Simulation summary

| crystal | space group | system | experimental value | theory | remark | computed bandgap [eV] |
|---|---|---|---|---|---|---|
| Ga2S2Te | Cc | -1.5% uniaxial deformation along [100] | - | B1WC | - | 2.67 |
| Al4PAs2Sb | P-4m2 | on the lattice of Ga4PAs2Sb | - | r2SCAN0 | - | 2.46 |
| Nb4Rh4Sn3Sb | P-43m | on the lattice of Nb4Rh4Bi3Sb | - | r2SCAN+rVV10 | - | 0.00 |
| La2YScO6 | P1 | - | - | GGA-PBEsol | - | 4.06 |
| SrMgGe | Pnma | lattice parameters set to SrMgSi values | - | LDA | - | 0.00 |
| CaAl2SnO6 | R3 | - | - | HSE06 | - | 4.29 |
| CaInGeH | P3m1 | - | - | PBE0 | - | 1.52 |
| Pt5Mg | P4/mmm | on the lattice of Pt5Ag | - | r²SCAN | - | 0.00 |
| Zr6CoSe2 | P-62m | - | - | PBEsol+DMFT | - | 0.00 |
| chalcopyrite CuAlTe2 | - | (001)-plane biaxial strain: -2.4% | unstrained CuAlTe2 (I-42d): band gap = 2.06 eV (approximate) | PBEsol+D3 | - | 1.36 |
| Rb2AgRhF6 | Fm-3m | - | - | DD-r2SCANH | doubtful: the step to a band edge, which was taken from another method's bands, may not hold here | 5.64 |
| ZrAl2B6 | R-3m | - | - | r²SCAN | - | 0.00 |
| ScAgCuCd | F-43m | - | - | HSE06 | - | 0.00 |
| PdP2 | C2/c | -0.8% uniaxial deformation along [001] | unstrained PdP2 (C2/c): band gap = 0.65 eV | LDA | - | 0.29 |
| ZnCN2 | I-42d | - | band gap = 4.32 eV (indirect gap) | DD-RSH-CAM | - | 6.26 |
| Sr4As2HBr | R-3m | - | - | LDA | - | 1.32 |
| Hg4ZnSe2Te3 | R3m | (11-20)-plane biaxial strain: -1% | - | LDA | - | 0.00 |
| zinc-blende BeS | F-43m | +2% uniaxial strain along [110] | unstrained BeS (F-43m): band gap = 5.5 eV | HSE06 | - | 4.02 |
| PtSe | P42/mmc | - | - | SG4 | - | 0.00 |
| HfZrCSe | P63mc | lattice parameters set to HfZrCS values | - | r2SCAN+SOC | - | 0.00 |
| AgInGeSe4 | I-4 | +1.5% uniaxial deformation along [001] | unstrained AgInGeSe4 (tetragonal): band gap = 1.58 eV | HSE06 | - | 1.89 |
| kesterite Cu2ZnGeTe4 | - | (001)-plane biaxial strain: -0.5% | - | r²SCAN | doubtful: the gap is so narrow that the bands may be crossed or inverted | 0.06 |
| Ag2HgGeSSe3 | Cm | (001)-plane biaxial strain: +0.5% | - | HSE06 | - | 0.74 |
| TiTaWRh | F-43m | - | - | HSEsol | - | 0.00 |